Q: What does r2SCAN meta-GGA give for neutral v_Ta in TiTaNbIr (space group No. 216) (cell size N_atoms = 32)?
A: The density of states within about 0.4 eV of the Fermi level is 0.809 states/eV per atom.

Task: estimate the MS0 result for neutral v_P in AuGeP2 (space group No. 122) (cell size N_atoms = 32).
Answer: density of states within about 0.4 eV of the Fermi level 0.405 states/eV per atom

Q: What does DFT (PBEsol) give for Hf4ZrTiN6 (space group No. 2)?
A: The density of states within about 0.4 eV of the Fermi level is 0.328 states/eV per atom.

Q: What does HISS give for C3NH5Br (space group P-1)?
A: The theoretical smallest direct gap is 5.424 eV and the hole mass (harmonic mean over directions) is 2.304 m_e.

Q: What does r2SCAN meta-GGA give for neutral v_Sb (site 1 of 2) in Pd12CuSb3 (space group No. 123) (relative to the pure elements, supercell of 32 atoms)?
A: The defect formation energy is 2.78 eV.

Q: What does r2SCAN meta-GGA give for the (311) face of L12 Au3Cu (film thickness 3.6 Å)?
A: The surface energy is 1.05 J/m².

Task: estimate the r2SCAN meta-GGA result for the (110) face of Co2Pt2NiAl (space group No. 99) (film thickness 5.7 Å).
Answer: work function 4.95 eV

Task: estimate the PET-OMat-S (machine-learned potential) result for neutral v_Fe (site 1 of 3) in ScHf2Fe9 (space group No. 166) (relative to the pure elements, supercell of 36 atoms).
Answer: defect formation energy 2.52 eV

Q: What does HISS give for the (001) face of cesium tetrahydroborate (space group No. 216) (film thickness 14.4 Å) (remark: doubtful: it includes the strain energy of another functional's geometry)?
A: The surface energy is 0.09 J/m².

Task: estimate the DFT (PBEsol) result for the (10-10) face of AuCrTe2 (space group No. 166) (film thickness 5.7 Å).
Answer: mean distance to the nearest neighbour 2.595 Å, distance between the film's outermost nuclei 4.726 Å and shortest distance between two atoms 2.580 Å

Task: estimate the r2SCAN meta-GGA result for neutral v_F in Tl2TiFCl4 (space group No. 123) (relative to the pure elements, supercell of 32 atoms).
Answer: defect formation energy 6.42 eV

Q: What does HSE06 hybrid DFT give for B_C (site 1 of 3) in Nb6C3N (space group No. 146) (1/12 substitution)?
A: The density of states within about 0.4 eV of the Fermi level is 0.367 states/eV per atom.

Q: What does r2SCAN meta-GGA give for Co_Ir in Ba2Ir3O9 (space group No. 197) (1/6 substitution)?
A: The density of states within about 0.4 eV of the Fermi level is 0.398 states/eV per atom, the spin polarisation near the Fermi level is -15.45 %, the net spin moment of the cell is 1.999 μB and the largest spin moment on one atom is 0.768 μB.

Task: estimate the MACE-MPA-0 (machine-learned potential) result for HfMn4As2 (space group P42/mnm).
Answer: volume 13.6 Å³ per atom

Task: estimate the HSE06 hybrid DFT result for Ga substituting for Al (site 4 of 6) in Co7Al12 (space group P-1) (1 in 24).
Answer: density of states within about 0.4 eV of the Fermi level 0.297 states/eV per atom

Q: What does DFT (PBEsol) give for tetragonal perovskite SnTiO3?
A: The median energy of the optical transitions is 5.472 eV.

Q: What does HSE06+D3 give for a sheet of ZrPt2S6 (space group C2/m) (2 layers) (remark: doubtful: the cells may differ in a second way, such as a distortion that only some of them made, so their differences needn't come from the stated change)?
A: The ionization potential is 6.68 eV.

Q: What does r2SCAN meta-GGA give for Cd_Zn in FeZnO3 (space group No. 148) (1/8 substitution) (remark: doubtful: the cells may differ in a second way, such as a distortion that only some of them made, so their differences needn't come from the stated change)?
A: The mean distance from the doped site to its 3 nearest neighbours is 2.178 Å.

Task: estimate the PET-MAD-S 1.6 (machine-learned potential) result for Br substituting for Se (next to 1 Mo and 2 W) in W2TiMoSe8 (space group Pmm2) (1 in 16) (remark: doubtful: it includes the strain energy of another functional's geometry).
Answer: substitution energy 0.70 eV

Task: estimate the r2SCAN meta-GGA result for As_S (next to 1 Cu, 1 Hf and 2 Sc) in ScCuHfS4 (space group No. 74) (1/16 substitution).
Answer: lattice constant a 7.356 Å, lattice constant b 7.343 Å, lattice constant c 10.46 Å, mean distance from the doped site to its 4 nearest neighbours 2.567 Å and change in volume per atom 0.764 %

Q: What does GW (G0W0 from r²SCAN) give for AgLiCdSiSe4 (space group No. 82)?
A: The onset of strong absorption (10 per μm) is 3.402 eV, the reflectance at 589 nm is 18.88 %, the refractive index at 589 nm is 2.536, the extinction coefficient at 589 nm is 0.000, the refractive index at 193 nm is 2.231 and the extinction coefficient at 193 nm is 1.335.

Q: What does DFT-LDA give for the (100) face of Pt3Pd7 (space group No. 12) (film thickness 20.6 Å)?
A: The density of states within about 0.2 eV of the Fermi level is 2.053 states/eV per atom.

Task: estimate the DFT-LDA result for the (101) face of Cr4Ga (space group No. 87) (film thickness 7.9 Å).
Answer: theoretical band gap 0.00 eV

Task: estimate the r2SCAN meta-GGA result for the (001) face of Rb2CuCl2Br2 (space group No. 64) (film thickness 10.7 Å).
Answer: largest spin moment on one atom 0.522 μB

Q: What does DD-PBE0 give for Y3SbO7 (space group Cmcm)?
A: The theoretical widest gap near the Fermi level is 5.769 eV and the theoretical gap between filled and empty levels is 5.769 eV.

In experiments on CaFeGe2O6 (C2/c), the ordered moment is 4.4 μB (for Fe, 4 K, neutron powder diffraction).
Task: estimate the BLYP result for clinopyroxene CaFeGe2O6.
Answer: density of states within about 0.4 eV of the Fermi level 0.270 states/eV per atom, spin polarisation near the Fermi level -97.21 % and largest spin moment on one atom 3.610 μB

Q: What does HSE06 hybrid DFT give for SrYAgSSe2 (space group No. 63)?
A: The lattice constant a is 4.159 Å, the lattice constant b is 13.64 Å, the lattice constant c is 10.41 Å, the density is 5.338 g/cm³, the mean distance to the nearest neighbour is 2.690 Å and the shortest distance between two atoms is 2.545 Å.

Task: estimate the HSE06 hybrid DFT result for the (11-20) face of Cd4HgSe5 (space group No. 160) (film thickness 8.6 Å).
Answer: theoretical smallest direct gap 1.989 eV

Task: estimate the r2SCAN meta-GGA result for the (100) surface of Fe4Co5 (space group I4/mmm) (8.4 Å film).
Answer: density of states within about 0.2 eV of the Fermi level 0.547 states/eV per atom, spin polarisation near the Fermi level -53.64 % and largest spin moment on one atom 3.218 μB

Q: What does HSE06+D3 give for a two-dimensional (2D) nanosheet of Mg2Al2S2Se3 (space group No. 164) (1-layer slab)?
A: The electron affinity is 2.80 eV.

Task: estimate the HSE06 hybrid DFT result for W_Sc in AlB2-type scandium diboride (space group No. 191) (1/8 substitution).
Answer: density of states within about 0.4 eV of the Fermi level 0.173 states/eV per atom

Q: What does HSE06 hybrid DFT give for YNi6Ge6 (space group No. 191)?
A: The theoretical band gap is 0.00 eV.